crystal  symmetry  system  expt.  method  remark  result
BiHf₂KSe₆  P4/mmm  -  -  DFT (r2SCAN)  doubtful: it includes the strain energy of another functional's geometry  ΔEf -0.97 eV per atom
ordered ZnS₀.₅Se₀.₅  P3m1  -3% biaxial strain in the (0001) plane  -  Stillinger-Weber (force field)  -  average volume per atom 20.7 Å³ per atom
AlAs₃Ga₂  P-4m2  -  -  r2SCAN0  -  calculated minimum vertical band gap 2.599 eV
Se₄SnTi  -  sheet  -  LDA (VWN)  doubtful  N(E) within ~0.2 eV of EF 0.213 states/eV per atom
GeSiO4  Cmmm  on the lattice of TiSiO4  -  DFT (r2SCAN)  -  calculated minimum vertical band gap 2.880 eV
CdPb₂S₂Se  P3m1  -  -  HSEsol  -  calculated band-gap energy 1.02 eV
LaSi₂  I4/mmm  -  -  DFT (PBEsol)  -  average volume per atom 24.6 Å³ per atom
C₅MoTa₃V  R3m  -  -  LAK  -  calculated band-gap energy 0.00 eV
CoNiO₂  P2/m  -  -  DFT (PBEsol)  -  max. atomic spin moment ms 2.294 μ_B
alpha-AlNaO₂  R-3m  +2.4% biaxial strain in the (0001) plane, other dimensions held  -  HSE06@PBE  -  calculated minimum vertical band gap 6.069 eV
bcc V  -  -  bulk modulus 160 GPa (298 K)  CHGNet 0.3.0 (machine-learned potential)  -  B0 161 GPa
Mg₅O₆Zn  Cmmm  -1% biaxial strain in the (001) plane  -  DFT (PBEsol)  -  total (electronic + ionic) dielectric constant 11.4
tetragonal KNbO₃  -  -2.25% uniaxial strain along [110]  -  DFT-LDA  doubtful  electron effective mass m* 0.40 m_e
CdIn₂Se₄  P-42m  +2.25% shear strain between [110] and [001]  -  DFT (PBEsol)  doubtful  total (electronic + ionic) dielectric constant 11.8
51R-SiC  R3m  -  volume 10.34 Å³/atom (51-layer polytype, diffraction)  Tersoff (force field)  -  average volume per atom 10.1 Å³ per atom
AlSi₂Y₂  Immm  +1.5% biaxial strain in the (001) plane  unstrained AlSi2Y2 (Immm): volume 20.17 Å³/atom (diffraction)  DFT (PBEsol)  -  average volume per atom 20.3 Å³ per atom
LuO₇Si₂Y  C2  -  -  DFT (PBE)  -  average volume per atom 13.2 Å³ per atom
β-N₄Sn₃  P6₃/m  +0.75% uniaxial strain along [0001]  -  DFT (r2SCAN)  -  average volume per atom 16.7 Å³ per atom
Lu₂MgO₆Ti  P4/mmm  -  -  DFT (PBEsol)  -  average volume per atom 11.0 Å³ per atom
CaCl₅Co  C2/c  -  -  DFT (PBEsol)  -  ΔEf -1.31 eV per atom
ordered Sn₀.₅Si₀.₅O₂  P2  -1.5% uniaxial strain along [010]  -  LAK  -  electron effective mass m* 0.46 m_e
AuZn₃  R-3m  -  -  PET-OMat-S (machine-learned potential)  without LO-TO splitting  highest Γ-point phonon frequency 184 cm^-1
Bi₂SnTe₄  -  sheet  -  HSE06@PBE  -  calculated band-gap energy 1.00 eV
Sc₂SeTe₂  -  sheet  -  DFT (r2SCAN)  -  ionization potential (IP) 5.69 eV